Within PBEsol, GaInPAs [P3m1, trigonal] is found to have a lowest optical phonon frequency at Γ (imaginary shown as negative) of 51.64 1/cm.
Hf2GaN [P63/mmc] was studied in PBEsol (remark: without LO-TO splitting), where its top zone-centre optical mode equals 549 1/cm.
HgCuNaSiSSe3 [P1, triclinic] was studied in PBEsol (remark: doubtful), where its directionally averaged hole effective mass (harmonic mean) equals 1.189 m₀.
zincblende zinc(II) selenide was studied in AFQMC, where its volume equals 22.7 Å³/atom. In the lab, ZnSe (F-43m) shows a volume of 22.55 Å³/atom (diffraction).
TlGeSbCl6 [P312, trigonal] (at the lattice parameters of TlGeSbBr6) was studied in DD-r2SCANH, where its calculated E_g^dir equals 4.561 eV.
AlGaCuRu [F-43m, cubic] was studied in LDA, where its volume equals 12.8 Å³/atom.
LaCo2Ga2B [P4/mmm] (+1.12% shear strain between [100] and [001]) was studied in r2SCAN, where its lowest optical phonon frequency at Γ (imaginary shown as negative) equals 112.6 1/cm.
InNi4Sc [Cmmm, orthorhombic] was studied in HSE12s, where its near-Fermi-level density of states (DOS, window half-width ≈ 0.4 eV) equals 0.495 states/eV per atom.
Within r2SCAN, In2HgSrGe [I4mm, tetragonal] (under biaxial strain of -1.6% in the (110) plane) is found to have a volume of 26.2 Å³/atom.
AlAg8 [I4/mmm, tetragonal] (under biaxial strain of +1.5% in the (110) plane) was studied in EAM (force field), where its lowest optical phonon frequency at Γ (imaginary shown as negative) equals 81.75 1/cm.
Within PBEsol, wurtzite BP [P63mc] (remark: without LO-TO splitting) is found to have a top zone-centre optical mode of 808 1/cm. In experiments on BP (zinc blende, F-43m), the highest zone-centre phonon is 794 cm⁻¹ (300 K, Raman scattering).
CdInAsS [R3m] was studied in HSE06, where its calculated E_g^dir equals 0.899 eV and its directionally averaged hole effective mass (harmonic mean) equals 0.152 m₀.